Calculated properties

Q: What does r2SCAN+rVV10 give for Sr2Bi2HfTa2O12 (Pc)?
A: The formation energy per atom is -2.9 eV per atom.

Q: What does HSE give for monoclinic ordered Ga<sub>0.75</sub>Al<sub>0.25</sub>N (Pm, No. 6)?
A: The theoretical min. direct gap is 3.72 eV.
In the lab, Ga0.75Al0.25N (alloy, P63mc) shows a band gap of 3.95 eV (film, 106 nm, 300 K, spectroscopic ellipsometry).

Task: estimate the r²SCAN result for cubic GeO<sub>2</sub> (Ia-3, No. 206).
Answer: average volume per atom 13 Å³ per atom
In experiments on GeO2 (P42/mnm), the volume is 9.23 Å³/atom (diffraction).

Q: What does r²SCAN give for tetragonal AlLa<sub>3</sub>N<sub>3</sub>Sr (I4mm, No. 107)?
A: The average volume per atom is 21 Å³ per atom.

Task: estimate the r²SCAN result for tetragonal N<sub>29</sub>O<sub>6</sub>Sc<sub>34</sub>Sr (I4/m, No. 87).
Answer: net magnetization 0.0 μB per atom

Q: What does HSE give for rhombohedral O<sub>6</sub>PtSr<sub>4</sub> (R-3c, No. 167)?
A: The theoretical min. direct gap is 3.96 eV and the theoretical band-gap energy (incl. SOC) is 3.93 eV.

Q: What does HSE give for orthorhombic Mg<sub>6</sub>O<sub>8</sub>Ti (Cmcm, No. 63)?
A: The formation energy per atom is -2.9 eV per atom.

Task: estimate the r2SCAN+D4 result for LiSbS2 (C2/m).
Answer: average volume per atom 22 Å³ per atom

Q: What does r2SCAN+U give for monoclinic Cr<sub>2</sub>GeO<sub>13</sub>Sb<sub>4</sub> (Cc, No. 9)?
A: The average volume per atom is 12 Å³ per atom.

Q: What does HSE give for orthorhombic AsCo<sub>3</sub>GaSiTa<sub>3</sub> (C222, No. 21)?
A: The theoretical min. direct gap is 1.38 eV.

Task: estimate the r²SCAN result for trigonal BiPtTe (P3m1, No. 156).
Answer: shear modulus μ 15 GPa and Young's modulus 40 GPa

Task: estimate the HSE result for GaSi2P3 (P4/m).
Answer: theoretical min. direct gap 1.11 eV

Q: What does r²SCAN give for tetragonal Cs<sub>2</sub>F<sub>3</sub>H<sub>3</sub>NaY (P4/mmm, No. 123)?
A: The ρ is 3.83 g/cm3, the E<sub>compound</sub> − E<sub>competing</sub> phases is 39 meV/atom and the atomization energy per atom is 3.61 eV per atom.

Q: What does GGA-PBEsol give for hexagonal C<sub>8</sub>ClGa<sub>7</sub>Ti<sub>16</sub> (P-6m2, No. 187)?
A: The shear modulus μ is 114 GPa and the Young's modulus is 271 GPa.

Q: What does r²SCAN give for tetragonal La<sub>3</sub>Sb<sub>2</sub>Se<sub>3</sub>(110) surface (P4/nmm, No. 129) (remark: on (110), next to La and Sb)?
A: The activation barrier E<sub>a</sub> for dissociative adsorption of H<sub>2</sub>(g) calculated with the r2SCAN functional is 0.86 eV, the ΔE‡_diss(H<sub>2</sub>*, r²SCAN) is 1.00 eV, the transition-state energy E<sub>TS</sub> for dissociative adsorption of H<sub>2</sub> (r²SCAN) is 0.86 eV and the r2SCAN dissociative adsorption energy of H<sub>2</sub> (adjacent fragments) is 0.82 eV.

Q: What does r²SCAN give for rhombohedral Ge<sub>2</sub>La<sub>3</sub> (R-3, No. 148)?
A: The bulk modulus K is 52 GPa.

Task: estimate the r2SCAN+rVV10 result for rhombohedral BCsOTe (R-3c, No. 167).
Answer: formation energy per atom -1.5 eV per atom

Task: estimate the r²SCAN result for the (0001) surface of LaPt4Hg (P63mc).
Answer: E<sub>surf</sub> 1.2 J m⁻²

Q: What does r²SCAN give for trigonal GeNi<sub>2</sub>Te (P3m1, No. 156)?
A: The formation energy per atom is -0.2 eV per atom.

Q: What does r²SCAN give for tetragonal Cd<sub>2</sub>OS(102) surface (I-42d, No. 122)?
A: The ionization potential (IP) is 6.0 eV.

Q: What does r²SCAN give for trigonal GeO<sub>6</sub>TeZn (P312, No. 149)?
A: The net magnetization is 0.0 μB per atom.

Q: What does GGA-PBEsol give for monoclinic Co<sub>2</sub>LuSi<sub>2</sub>Zr (P2<sub>1</sub>/m, No. 11)?
A: The average volume per atom is 15 Å³ per atom.

Q: What does r2SCAN0 give for triclinic Ba<sub>24</sub>Hf<sub>5</sub>HgO<sub>36</sub> (P-1, No. 2)?
A: The formation energy per atom is -3.0 eV per atom.

Q: What does r2SCAN+U give for monoclinic MgNiO<sub>7</sub>P<sub>2</sub> (C2, No. 5)?
A: The net magnetization is 0.0 μB per atom.

Q: What does r2SCAN+rVV10 give for CuAu-ordered In<sub>0.5</sub>Ga<sub>0.5</sub>Sb?
A: The average volume per atom is 31 Å³ per atom.

Task: estimate the r2SCAN+rVV10 result for monoclinic In<sub>5</sub>LiRh<sub>4</sub> (C2/m, No. 12).
Answer: bulk modulus K 146 GPa

Q: What does RPBE give for tetragonal PdRh<sub>7</sub>TeZn<sub>6</sub>(001) surface (P4mm, No. 99)?
A: The CO adsorption energy (RPBE) is -1.24 eV.

Task: estimate the r²SCAN result for orthorhombic CuNi<sub>3</sub>Zn<sub>4</sub> (Pmm2, No. 25).
Answer: net magnetization 0.0 μB per atom

Q: What does r²SCAN give for the (010) surface of Pt3GaGe5 (Imm2)?
A: The work function Φ is 4.9 eV.

Task: estimate the derived from HSE06, and from the study of a defect (r2SCAN, against HSE06's band edges, with one trapped carrier's self-interaction removed) result for K on Ba's site in Ba3W2O9 (R-3c).
Answer: energy separation between the dopant's acceptor level and the closer band edge 1.23 eV

Q: What does r²SCAN give for monoclinic O<sub>9</sub>V<sub>4</sub> (C2/m, No. 12)?
A: The bulk modulus K is 166 GPa.

Q: What does r²SCAN give for rhombohedral LiPd<sub>2</sub>ScTe<sub>2</sub>(0001) surface (R-3m, No. 166)?
A: The r2SCAN-calculated energy of nondissociative adsorption of H<sub>2</sub> is -0.08 eV.